Computed values

| formula | space group | case | measured | functional | result |
|---|---|---|---|---|---|
| α-Sr2VO4 | #139 | +3% biaxial strain in the (001) plane | unstrained Sr2VO4 (I4/mmm): a = 3.837, c = 12.569 Å (single crystal, single-crystal diffraction) | DFT-r2SCAN | length of lattice vector a 3.907 Å; density 5.104 g/cm^3; average nearest-neighbour interatomic distance 2.097 Å; maximum first-shell Sr–neighbour separation r_max 2.768 Å |
| orthorhombic TiVC | #31 | - | - | DFT-HSE06 | calculated energy gap 0.00 eV |
| GaAl3N3As | Cm | - | - | DFT-PBEsol | N(E) within ~0.2 eV of E_F 0.096 states/eV per atom |
| WPt5 | P-62m | - | - | OFR2 | mean atomic volume 15.1 Å3/atom |